{"compound": "Sn5GeC4", "space_group": "Imm2", "method": "DFT (LDA)", "volume [Å^3/atom]": 17.3}
{"compound": "Au2NiIn", "space_group": "Pmmm", "method": "DFT (PBE)", "volume [Å^3/atom]": 16.9}
{"compound": "face-centered cubic elemental silver", "method": "GFN1-xTB (tight binding)", "volume [Å^3/atom]": 18.9, "experimental value": "volume 17.05 Å³/atom (293 K, diffraction)"}
{"compound": "GaAlO3", "space_group": "R3c", "system": "under biaxial strain of +2.4% in the (0001) plane", "method": "DFT (PBEsol)", "volume [Å^3/atom]": 9.4}
{"compound": "antifluorite lithium telluride", "system": "under an applied pressure of 0.5 GPa", "method": "RPBE", "volume [Å^3/atom]": 23.5, "experimental value": "Li2Te (Fm-3m) at ambient pressure: volume 22.93 Å³/atom (diffraction)"}
{"compound": "PdNi3Si4", "space_group": "Pm", "system": "uniaxially strained by -1.2% along [001]", "method": "DFT (PBEsol)", "volume [Å^3/atom]": 12.5}
{"compound": "BaCaNb2O6", "space_group": "P4/mmm", "system": "under an applied pressure of 10 GPa", "method": "DFT (PBEsol)", "volume [Å^3/atom]": 12.4}
{"compound": "Ba2ScNbO6", "space_group": "Pmm2", "system": "under biaxial strain of -1.2% in the (010) plane", "method": "DFT (PBEsol)", "volume [Å^3/atom]": 13.7}
{"compound": "SnSi7C8", "space_group": "Cm", "system": "-1.5% uniaxial strain along [001]", "method": "PET-OMat-S (machine-learned potential)", "volume [Å^3/atom]": 11.0}
{"compound": "Ni3B", "space_group": "Pnma", "method": "DFT (PBEsol)", "volume [Å^3/atom]": 9.1, "experimental value": "volume 9.48 Å³/atom (293 K, diffraction)"}
{"compound": "rutile vanadium dioxide", "system": "uniaxially strained by +1% along [001]", "method": "DFT (LDA)", "volume [Å^3/atom]": 9.4, "experimental value": "unstrained VO2 (P42/mnm): volume 9.77 Å³/atom (diffraction)"}
{"compound": "GeSi7", "space_group": "Cm", "method": "DFT (PBEsol)", "volume [Å^3/atom]": 20.3}
{"compound": "soda niter (sodium nitrate)", "system": "under biaxial strain of +0.75% in the (0001) plane", "method": "DFT (PBEsol)", "volume [Å^3/atom]": 12.5, "experimental value": "unstrained NaNO3 (R-3c): volume 12.28 Å³/atom (diffraction)"}
{"compound": "Ni3Ag3Sn2", "space_group": "Pmm2", "method": "DFT (PBE)", "volume [Å^3/atom]": 16.5}
{"compound": "Na3Zr3In2C2", "space_group": "P-4m2", "method": "DFT (r2SCAN)", "volume [Å^3/atom]": 19.9}
{"compound": "Ba2SmCu3O7 (Sm-123)", "space_group": "Pmmm", "method": "PET-OMat-S (machine-learned potential)", "volume [Å^3/atom]": 13.9, "experimental value": "volume 13.57 Å³/atom (diffraction)"}